Calculations on La₂YLuO₆ (No. 156) (-2% biaxial strain in the (0001) plane) with DFT (PBEsol) yield a lattice strain perpendicular to the (0001) planes of 2.618 %.

Measurements on BiTe (Fm-3m) find a = 6.47 Å (halite, 298 K). Measurements on BiTe (tsumoite, P-3m1) find a density of 8.23 g/cm³ (calculated from X-ray cell). With DFT (PBEsol), we obtain for BiTe (No. 225) a cell parameter a of 6.395 Å, a ρ_calc of 8.548 g/cm3 and an avg. NN distance rNN of 3.198 Å.

With DFT (PBE), we obtain for Li₂ScTa (No. 25) a Fermi-surface average of vF of 3.380 10⁵ m/s.

With SevenNet-l3i5 (machine-learned potential), we obtain for Na₂CuO₂ (No. 71) a mean atomic volume of 13.4 Å³ per atom.

Calculations on HfZr₃O₈ (No. 115) with DFT (PBEsol) yield a cell parameter a of 3.578 Å, a unit-cell edge length c of 10.33 Å, a ρ_calc of 7.285 g/cm3, an avg. NN distance rNN of 2.072 Å, a min. Zr–1NN distance of 2.074 Å and a maximum first-shell bond length around zirconium of 2.075 Å.

With DFT (PBE), we obtain for Ti₂HfCN₂ (No. 164) an out-of-plane (c-axis) ρλ product of 16.11 10⁻¹⁶ Ω m².

With HSE06@PBE, we obtain for GeSiN₂O (No. 9) a computed energy gap of 5.40 eV.

With PET-OMat-S (machine-learned potential), we obtain for MnP-type FeP (Pnma) (-1% biaxial strain in the (001) plane) (remark: not the ground state) an energy difference ΔE with respect to the unstrained lattice of 2.773 meV atom⁻¹ and a mean biaxial stress (tension positive) of -3.986 GPa.

Calculations on Fe₂CoNi (No. 47) with WC yield an electronic DOS in a window of about ±0.2 eV centered on the Fermi energy of 1.181 states/eV per atom, a Fermi-surface average of vF of 2.629 10⁵ m/s, a spin polarisation in the vicinity of the Fermi level of -24.97 % and a maximum local spin moment of 2.449 μ_B.

With RPBE, we obtain for Mg2PI (R3m) (remark: doubtful) a directionally averaged hole effective mass (harmonic mean) of 0.480 m₀.

With SCAN, we obtain for HfZrO₄ (No. 7) (+0.8% uniaxial strain along [010]) (remark: doubtful) an average electron effective mass of 1.97 m₀.

Calculations on HfZr₃N₄ (No. 221) with MACE-MPA-0 (machine-learned potential) yield a bulk modulus B0 of 258 GPa.

Calculations on CrB-type ZrNi (at 10 GPa) with DFT (PBEsol) yield a maximum first-shell bond length around nickel of 2.682 Å and a volume change of -5.768 %.

With MS2, we obtain for HfRuN₂ (No. 187) an electronic DOS in a window of about ±0.2 eV centered on the Fermi energy of 0.626 states/eV per atom.

With DFT (PBE), we obtain for beta-Sn₃N₄ a mean atomic volume of 17.2 Å³ per atom.

Calculations on Mn2Rh3Ni3 (P-4m2) with DFT (PBE) yield a mean atomic volume of 12.5 Å³ per atom.

With PET-OMat-S+D3(BJ) (machine-learned potential), we obtain for HfPtSi (No. 62) (+1.5% uniaxial strain along [001]) an energy difference ΔE with respect to the unstrained lattice of 3.157 meV atom⁻¹ and a longitudinal stress in uniaxial tension (+) or compression (−) of 4.251 GPa.

Calculations on InGaNAs (R3m) with SevenNet-l3i5 (machine-learned potential) yield a c44 of 21.60 GPa.

Calculations on InSbO₂Se₂ (No. 65) (on the lattice of InSbO2S2) with DFT (PBE) yield an electronic DOS in a window of about ±0.2 eV centered on the Fermi energy of 0.281 states/eV per atom.

With DFT (PBE), we obtain for Ge₂ZrTiO₆ (No. 160) (-2.4% uniaxial strain along [0001]) a computed lowest direct bandgap of 2.587 eV.

With HSE03, we obtain for a nanosheet of Sn₂SSe (on the lattice of Pb2SSe) (remark: doubtful: the k-points may have missed a band edge, or a crossing of bands) an ionisation energy of 4.69 eV.

In experiments on SrTiO3 (Pm-3m), the volume is 11.91 Å³/atom (diffraction). Calculations on cubic SrTiO3 (Pm-3m) with rigid-ion Morse (force field) yield a mean atomic volume of 12.1 Å³ per atom.

Calculations on GeBiSbTe₄ (No. 3) with DFT (PBE) yield a cell parameter a of 7.401 Å, a b lattice parameter of 9.176 Å, a unit-cell edge length c of 7.405 Å, a ρ_calc of 6.393 g/cm3, an avg. NN distance rNN of 2.885 Å and an interaxial angle β in the conventional cell of 109.3 degrees.

With DFT-LDA, we obtain for Y₂Sc₃AlN₆ (No. 12) a computed energy gap of 0.00 eV.